{"formula": "Nb2V3Al", "sg": "R-3m", "xc": "BEEF-vdW", "atomic volume [Å^3/atom]": 15}
{"formula": "Al3NP2", "sg": "C222", "xc": "DFT-HSE06", "atomic volume [Å^3/atom]": 16}
{"formula": "Hg2PI2", "sg": "P-1", "xc": "rVV10", "atomic volume [Å^3/atom]": 33}
{"formula": "Ga2InNAs2", "sg": "Cm", "xc": "PET-OMat-S (machine-learned potential)", "atomic volume [Å^3/atom]": 21}
{"formula": "SrLaAu2P2", "sg": "P-3m1", "xc": "rSCAN", "atomic volume [Å^3/atom]": 23}
{"formula": "AlB3As4", "sg": "Cm", "xc": "PET-OMat-S (machine-learned potential)", "atomic volume [Å^3/atom]": 16}
{"formula": "Cd2Mg3ZnS2Se4", "sg": "P1", "xc": "DFT-r2SCAN", "atomic volume [Å^3/atom]": 25}
{"formula": "scheelite ZrGeO4", "case": "under biaxial strain of -0.75% in the (001) plane", "xc": "DFT-PBEsol", "atomic volume [Å^3/atom]": 10, "observed": "unstrained ZrGeO4 (I41/a): volume = 10.41 Å³/atom (diffraction)"}